First-principles data

HgCaF2I2 [R-3m, no. 166] by WC => theoretical band gap 0.92 eV
NbSnS3Se [Cm], sheet, 2 layers by rVV10 (remark: doubtful: so small a gap may close between the k-points) => theoretical band gap 0.09 eV
scandium indium gallium oxide ScInGa2O6 [P-3m1, no. 164], (10-10) surface, 5.7 Å thick film by PBE => theoretical band gap 2.16 eV
HfSnO4 [P21/c] by GLLB-SC => theoretical band gap 5.13 eV
ordered ZnS0.5Se0.5 [Cm, no. 8] by HSE06@PBE => theoretical band gap 2.77 eV
(0001)-oriented epsilon-In2S3 surface, 11.9 Å thick film by HSE06@PBE => theoretical band gap 1.70 eV [measured: bulk In2S3 (β, I41/amd): band gap 2.1 eV (indirect)]
ordered Al0.5In0.5N [Pmc21, no. 26] by HSE06 => theoretical band gap 2.53 eV [measured: Al0.5In0.5N (alloy, wurtzite, P63mc): optical gap 2.56 eV (film, sputtered on sapphire, degenerate n-type 10^20-10^21 cm-3, Burstein-Moss shifted)]
(0001)-oriented hexagonal La2O3 surface [P-3m1, no. 164], 12.4 Å thick film by revPBE => theoretical band gap 4.10 eV [measured: bulk La2O3 (P-3m1): band gap 5.5 eV (optical edge)]
(010)-oriented alpha-SnS surface, 10.1 Å thick film by LDA (remark: doubtful) => theoretical band gap 0.69 eV [measured: bulk SnS (herzenbergite, Pnma): band gap 1.1 eV (indirect)]
monoclinic ZrO2 [P21/c], (001) surface, 10.4 Å film by PBE0@PBE => theoretical band gap 6.21 eV [measured: bulk ZrO2 (P21/c): band gap 5.5 eV]
SnGeBi4Te8 [C2/m] by HSE06@PBE => theoretical band gap 0.69 eV
KAsF6 [R-3], (11-20) surface, 3.7 Å film by PBEsol => theoretical band gap 5.60 eV
BiSb3Se2Te4, sheet by PBEsol => theoretical band gap 0.61 eV
In2AlGaPAs3 [Pmm2] by HSE06 => theoretical band gap 1.37 eV
(10-10)-oriented hcp Tc surface, 11.8 Å thick film by vdW-DF => theoretical band gap 0.00 eV [measured: bulk Tc (P63/mmc): band gap 0 eV (a metal, no gap)]
(110)-oriented intermetallic PtAgCuZn surface [Pmm2, no. 25], 4.5 Å thick film by optB86b-vdW => theoretical band gap 0.00 eV